Computed values

At the r2SCAN+rVV10 level, BaInSnH [P3m1] shows a calculated Eg^dir of 0.68 eV.
According to HSE06 hybrid DFT, Cu3Sr2LiSe4 [Pm, No. 6] has a calculated Eg^dir of 2.05 eV.
According to HSE06 hybrid DFT, TcVO6 [C2, No. 5] has a calculated Eg^dir of 2.73 eV.
According to r2SCAN meta-GGA, strontium pyrotantalate [Fd-3m, No. 227] has a calculated Eg^dir of 2.07 eV. Experimentally, Sr2Ta2O7 (Cmcm) has a band gap of 4.6 eV.
At the HSE06 hybrid DFT level, Sn2GeN4 [Fd-3m, No. 227] shows a calculated Eg^dir of 2.02 eV.
According to r2SCAN meta-GGA, SiP2O7 [P63/m] has a calculated Eg^dir of 6.99 eV.
According to HSE06 hybrid DFT, Mg6MoH12 [R-3] has a calculated Eg^dir of 2.43 eV.
At the r2SCAN+rVV10 level, Sn2Th3O8 [I4/mmm, No. 139] shows a calculated Eg^dir of 2.66 eV.